{"compound": "ordered ZrSe1.5Te0.5", "space_group": "P3m1, No. 156", "method": "HSE06+D3(BJ)", "calculated band gap [eV]": 0.0}
{"compound": "Cd2RbCsAs2", "space_group": "P-3m1, No. 164", "method": "PET-OMat-S+D3(BJ) (machine-learned potential)", "energy of formation [eV/atom]": -0.3}
{"compound": "Zn", "space_group": "Fm-3m", "method": "r²SCAN-L", "calculated band gap [eV]": 0.0, "measured": "Zn (P63/mmc): band gap 0 eV (a metal, no gap)"}
{"compound": "AuRb2I", "space_group": "R3m, No. 160", "method": "DFT-r2SCAN", "remark": "without LO-TO splitting", "top optical phonon [cm-1]": 90}
{"compound": "Cu2FeCl4", "space_group": "I-42m", "method": "BEEF-vdW", "net moment [μB/atom]": 0.0}
{"compound": "ZnCuIr2", "space_group": "P4mm, No. 99", "method": "PET-MAD-S 1.6 (machine-learned potential)", "shear modulus (Hill average) [GPa]": 95.05, "Young's modulus (Hill average) [GPa]": 244.5, "elastic constant C11 [GPa]": 378.6, "elastic constant C12 [GPa]": 94.49, "elastic constant C13 [GPa]": 155.3, "elastic constant C33 [GPa]": 201.9}
{"compound": "Ba2P", "space_group": "Fm-3m", "method": "DFT-PBEsol", "remark": "doubtful: two programs disagree under PBEsol", "electron-phonon coupling constant λ": 0.457}
{"compound": "Al2GaInN4", "space_group": "R-3m, No. 166", "system": "under 10 GPa pressure", "method": "DFT-HSE06", "calculated band gap [eV]": 3.7}